formula  space group  system  theory  remark  highest zone-center phonon frequency [cm⁻¹]  measured
silver indium telluride AgInTe2  I-42d  -  r2SCAN meta-GGA  without LO-TO splitting  164  highest zone-centre phonon = 168 cm⁻¹ (far-infrared reflectivity)
W-Re compound W3Re  Immm  ε = +4.5% along [001], all other strain components zero  EAM (force field)  without LO-TO splitting  190  -
zirconium carbide Zr2C  R-3m  at the lattice parameters of Ti2C  GGA-PBEsol  without LO-TO splitting  697  -
LaFeSi  P4/nmm  -1.5% uniaxial strain along [001]  SevenNet-0 (machine-learned potential)  without LO-TO splitting  386  -
inverse perovskite Ca3PbO  -  -  revPBE+D3(BJ)  without LO-TO splitting  297  -
A15 V3As  -  -  GGA-PBE  without LO-TO splitting  287  -
zinc-blende BeSe  F-43m  -  GGA-PBEsol  without LO-TO splitting  509  BeSe (F-43m): highest zone-centre phonon = 501 cm⁻¹ (film, Raman scattering)
zinc-blende GaBi  -  under biaxial strain of -3% in the (110) plane  revPBE  without LO-TO splitting  179  -
Pd-Cd compound PdCd3  Pm-3m  ε_[001] = -3%, uniaxial  GGA-PBEsol  without LO-TO splitting  163  -
B20 CoSi  P213  -  GGA-PBE  without LO-TO splitting  423  highest zone-centre phonon = 420 cm⁻¹ (single crystal, infrared reflectivity)
Zn3Hg3Se2Te4  P3m1  -  Stillinger-Weber (force field)  without LO-TO splitting  305  -
TaTiSi2  Cmmm  +0.8% biaxial strain in the (010) plane  PET-OMAD-S (machine-learned potential)  without LO-TO splitting  373  -
In2NAs  P3m1  -  GGA-PBE  without LO-TO splitting  484  -
barium chloride BaCl2  P-62m  -  GGA-PBEsol  without LO-TO splitting  220  -
ordered Sn0.5Ge0.5O2  Cmmm  under +1.8% shear between [001] and [010]  GGA-PBE  without LO-TO splitting  727  -
lanthanum yttrium aluminum oxide LaYAl2O6  P4/mmm  -  r2SCAN meta-GGA  without LO-TO splitting  786  -
ordered Hf0.5Zr0.5  P-6m2  -  GGA-PBE  without LO-TO splitting  129  -
ordered Hf0.5Zr0.5SiO4  I-4m2  -  MACE-MPA-0 (machine-learned potential)  without LO-TO splitting  960  Hf0.5Zr0.5SiO4 (alloy, I41/amd): highest zone-centre phonon = 1014 cm⁻¹ (Raman spectroscopy)
B2 RuAl  Pm-3m  at 4 GPa  PET-OMat-S (machine-learned potential)  without LO-TO splitting  318  -
2H-SiC  -  under biaxial strain of +1.2% in the (10-10) plane  GFN1-xTB (tight binding)  without LO-TO splitting  685  unstrained SiC (3C (zinc blende), F-43m): highest zone-centre phonon = 797.5 cm⁻¹ (292 K, FTIR reflectance)
A-type Gd2O3  -  ε_[1-100] = -3%, uniaxial  r2SCAN meta-GGA  without LO-TO splitting  488  unstrained Gd2O3 (Ia-3): highest zone-centre phonon = 569 cm⁻¹ (powder, Raman)
Th-Al compound ThAl  Cmcm  ε_[100] = +2.4%, uniaxial  GGA-PBEsol  without LO-TO splitting  348  -
PdNiTe2Se2  P2/m  -  PET-OMat-S (machine-learned potential)  without LO-TO splitting  226  -
anti-CdI2-type Ti2O  P-3m1  -1.5% biaxial strain in the (0001) plane  GFN1-xTB (tight binding)  without LO-TO splitting  347  -
CaIr2As2  I4/mmm  -  PET-OMat-S (machine-learned potential)  without LO-TO splitting  251  -
copper oxide CuO  P4_2/mmc  ε_[001] = +2.4%, uniaxial  GGA-PBE  without LO-TO splitting  489  unstrained CuO (monoclinic (tenorite), C2/c): highest zone-centre phonon = 625 cm⁻¹ (powder, 300 K, Raman spectroscopy)
InPO4  Cmmm  -  MACE-MPA-0 (machine-learned potential)  without LO-TO splitting  795  -
AlBN2  P-6m2  external pressure of 4 GPa  PBE+D3(BJ)  without LO-TO splitting  1256  -
Pt-Al compound Pt2Al3  P-3m1  -  GGA-PBEsol  without LO-TO splitting  358  -
Al-Cu compound Al3Cu  I4/mmm  -  PET-OMat-S (machine-learned potential)  without LO-TO splitting  329  -
BiNbAs2I2  Imm2  -  PET-OMAD-S (machine-learned potential)  without LO-TO splitting  252  -
delta-TiN  -  -  GGA-PBE  without LO-TO splitting  506  -